Computed values

compound  space group  functional  result  experiment
Li2CN2  I4/mmm  r²SCAN  static dielectric constant κ 5.0  -
AuSrSi  P-6m2  linear response in PBEsol  electron-phonon coupling strength 0.48  -
BiAgAs2S6  P312  HSE06  E_f -0.12 eV atom⁻¹  -
SrGa  Pm-3m  LDA  total magnetic moment per atom 0.00 μB per atom  -
Ta2SiCS4  P-3m1  r2SCAN+rVV10  width of the photon-energy range with indefinite permittivity 0.00 eV; CIE 1976 a,b chroma 6; lightness L* 64; a* -4; CIELAB yellow-blue coordinate b* 4; solar absorptance of a flat surface 68 %  -
Hg3SiS2F6  P-3m1  HSE06  computed direct gap E_g^dir 4.80 eV  -
Al4AuRh  I41/amd  r2SCAN, for the best-conducting or the mean polarisation  energy of the first plasmon for the polarisation of highest conductivity or averaged over polarisations 16.85 eV  -
HfPdTe2  P3m1  r²SCAN  ε_∞ 11.08  -
MgIr3B4  P63/m  r2SCAN+rVV10  maximum plasma energy ħω_p 4.11 eV; plasma frequency anisotropy ω_p,max/ω_p,mid 2.0  -
SnK2H2S3  P1  r2SCAN+rVV10  volume 23.6 A^3/atom  -
Hg3As4O12  P-31m  r²SCAN  E_f -1.09 eV atom⁻¹  -
Ag3LiO2  Ibam  r²SCAN  hole effective mass in the heaviest direction 3.175 m_0; minimum vertical separation between the two highest valence bands near the VBM 0.26 eV  -
PdNa2H3  Immm  r²SCAN  mass per unit volume 3.50 g/cm³; formation energy ΔE_cp relative to the most competing phases 7 meV per atom; E_coh 2.52 eV atom⁻¹; N(E_F) 0.11 per eV per atom  -
beta-GeS2  -  r2SCAN+rVV10  E_f -0.39 eV atom⁻¹  formation enthalpy -125 kJ/mol (at 298 K, by fluorine bomb calorimetry)
BiPdK  Cmcm  r2SCAN+rVV10  total magnetic moment per atom 0.00 μB per atom  -
PtGeS  Pca21  HSE06  total magnetic moment per atom 0.00 μB per atom  -